| compound | symmetry | system | experiment | functional | remark | conduction band minimum below the vacuum level [eV] |
|---|---|---|---|---|---|---|
| MoSSe | #164 | sheet, 2-layer | - | r2SCAN+rVV10 | - | 4.66 |
| GaIn2Sb3 | #44 | (010) face, 6.9 Å thick film | - | PW91 | - | 4.27 |
| Ge2AsP | Cm | sheet, 1 layer | - | DFT (LDA) | doubtful | 4.08 |
| Bi5SbTe9 | #8 | sheet, number of layers: 1 | - | PBE+D3(BJ) | - | 4.28 |
| aluminium chloride | #12 | sheet, 3-layer | - | hybrid DFT (HSE06) | - | 2.08 |
| Zn2AsBr | - | sheet | - | DFT-PBE | doubtful | 4.05 |
| Ga4InAs5 | #160 | (11-20) face, 6.1 Å thick film | - | DFT-PBEsol | - | 4.78 |
| Ca3SSe2 | #187 | (11-20) face, 8.2 Å thick film | - | HSE06@PBE | - | 2.20 |
| PtSSe | - | sheet | - | hybrid DFT (HSE06) | doubtful | 4.63 |
| orthorhombic germanium selenide | - | sheet, 2-layer | GeSe (Pnma): electron affinity 4.27 eV (ionisation energy less the band gap) | HSE06@PBE | - | 3.30 |
| BiSbSeTe2 | #12 | sheet, 2-layer | - | PBE+D3(BJ) | - | 4.46 |
| ScInN2 | C2/m | (100) surface, 13.7 Å film | - | DFT-PBEsol | - | 2.71 |
| rucklidgeite (PbBi2Te4) | R-3m | sheet, 1 layer | - | HSEsol | - | 4.42 |
| Bi2Sb2Se3STe2 | Pm | sheet, 2 layers | - | HSE06+D3(BJ) | doubtful | 4.60 |
| AlInMgO4 | #160 | (11-20) face, 8.2 Å thick film | - | DFT-PBEsol | - | 3.87 |
| BN | P-6m2 | sheet, 3 layers | BN (cubic, F-43m): electron affinity -0.3 eV | SCAN | - | 1.12 |